Within PBEsol, ZrNb5N6 (R32, No. 155) ((10-10) biaxial strain, ε = +4.5%) (remark: doubtful: the average over energy may be far from the value at the Fermi level itself, and can even change the other way) is found to have an average DOS within approximately ±0.4 eV of the Fermi level of 0.289 states/eV per atom. AgBr (F-43m, No. 216) ((001) biaxial strain, ε = +1%) was studied in SevenNet-0 (machine-learned potential), where its energy difference ΔE with respect to the unstrained lattice equals 0.215 meV per atom and its average in-plane stress (σxx + σyy)/2 (tensile > 0) equals 0.114 GPa. GeSi5C5Sn (R3, No. 146) (+2% biaxial strain parallel to (0001), zero out-of-plane strain) was studied in PBE, where its average nearest-neighbor distance equals 1.985 Å, its minimum distance from Sn to its nearest neighbors equals 2.233 Å and its maximum distance from Sn to its first-shell neighbors equals 2.306 Å. In the lab, CsBiF6 (R-3) shows a = 7.93, c = 8.27 Å (powder). CsBiF6 (R-3, No. 148) was studied in LDA, where its volumetric mass density equals 5.739 g/cm^3, its average nearest-neighbor distance equals 2.126 Å, its a-axis lattice constant equals 7.649 Å, its lattice parameter c equals 7.810 Å and its mean distance d_avg of the 6 nearest atoms from the Bi site equals 2.009 Å. In the lab, TiO2 (I41/amd) shows a volume of 11.35 Å³/atom (298 K, diffraction). anatase TiO2 (I41/amd, No. 141) was studied in r2SCAN, where its mean atomic volume equals 11 Å3/atom. Within PBEsol, Li3TaSe2Te2 (Cmm2, No. 35) is found to have a lowest optical-branch frequency at the BZ center (negative for an imaginary mode) of 35.78 cm^-1. Cs2Ge2Cl3Br3 (P-4m2, No. 115) was studied in PBE, where its a-axis lattice constant equals 5.491 Å, its lattice parameter c equals 10.95 Å, its volumetric mass density equals 3.809 g/cm^3, its average nearest-neighbor distance equals 2.945 Å, its minimum distance from Cs to its nearest neighbors equals 3.815 Å and its maximum distance from Cs to its first-shell neighbors equals 3.940 Å. In experiments on unstrained SnS (gamma), the bulk modulus is 86 GPa. SnS (Fm-3m, No. 225) (with the lattice vectors of PbS) was studied in PBE, where its incompressibility equals 38 GPa. Within PBE, LiBe2PbGe (P4/nmm, No. 129) is found to have a mean atomic volume of 17 Å3/atom. HfZrSe2Te2 (P2/m, No. 10) (with the lattice vectors of HfPtSe2Te2) was studied in r2SCAN+rVV10, where its average DOS within approximately ±0.2 eV of the Fermi level equals 0.165 states/eV per atom. CuNi3In2 (P-6m2, No. 187) was studied in PBEsol, where its average DOS within approximately ±0.2 eV of the Fermi level equals 0.496 states/eV per atom. Within PBEsol, CaCdAsBr (P-6m2, No. 187) is found to have a lowest optical-branch frequency at the BZ center (negative for an imaginary mode) of 17.03 cm^-1. Within PET-OMat-S (machine-learned potential), TaSnS4 (P2/m) (remark: doubtful: it includes the strain energy of another functional's geometry) is found to have a formation energy of -0.7 eV atom⁻¹. Si2GeO6 (C2, No. 5) ((001) biaxial strain, ε = -1.5%) was studied in PBE, where its energy difference ΔE with respect to the unstrained lattice equals 1.680 meV per atom and its average in-plane stress (σxx + σyy)/2 (tensile > 0) equals -1.233 GPa. Within PET-OMat-S (machine-learned potential), Sr2MnS4 (I4/mmm, No. 139) is found to have a GH of 20.74 GPa, an E_VRH of 55.13 GPa, an elastic constant C11 of 83.98 GPa, an elastic constant C12 of 31.56 GPa, an elastic constant C13 of 38.29 GPa and an elastic constant C33 of 103.4 GPa. Within PBE, InAlSb2 (R3m, No. 160) (under an applied pressure of 0.5 GPa) is found to have a theoretical band-gap energy of 0.3 eV.